- CsWBr6 (R-3m), +1.5% biaxial strain in the (0001) plane: r2SCAN V/N 36 A^3/atom
- RuFrCl6 (R-3): HSE12 (remark: not the ground state) V/N 32 A^3/atom
- ferroelectric TaLiO3: r2SCAN V/N 11 A^3/atom; vs measured: volume 10.56 Å³/atom (diffraction)
- ZnS (P3m1), +1% biaxial strain in the (10-10) plane: PBEsol V/N 19 A^3/atom; vs measured: unstrained ZnS (4-layer polytype, P63mc): volume 19.81 Å³/atom (diffraction)
- HfGeS4 (I41/a): SevenNet-l3i5 (machine-learned potential) bulk modulus K 94 GPa
- TiZrHfSe6 (P312), at a pressure of 1 GPa: r2SCAN+D3(BJ) lowest Γ-point phonon frequency excluding acoustic modes (imaginary reported as negative) 61.99 cm^-1
- CaTeO4 (P2/c): PBEsol calculated minimum direct energy gap 1.970 eV
- perovskite InBiO3 (Pna21), (010)-plane biaxial strain: +1%: PET-OMat-S (machine-learned potential) V/N 15 A^3/atom; vs measured: unstrained InBiO3 (Pna21): volume 13.99 Å³/atom (diffraction)
- Mg3GeS4 (I-42m): SevenNet-0 (machine-learned potential) formation enthalpy -1.0 eV/atom
- CuAl3As2S2 (P-4m2): r2SCAN mass per unit volume 3.623 g cm⁻³, average nearest-neighbour interatomic distance 2.359 Å, a-axis length 3.888 Å, unit-cell edge length c 10.87 Å, ⟨dNN⟩ (S site, 4-fold coordination) 2.321 Å
- Ru2O3 (Immm): PBEsol mean density of states in a window of roughly ±0.2 eV centred on EF 0.834 states/eV per atom, free-carrier plasma energy averaged over all directions 3.173 eV, direction-averaged ρλ 12.60 10⁻¹⁶ Ω m²
- SO2 (Aea2), at 1 GPa: HSE06+D3 calculated minimum direct energy gap 5.072 eV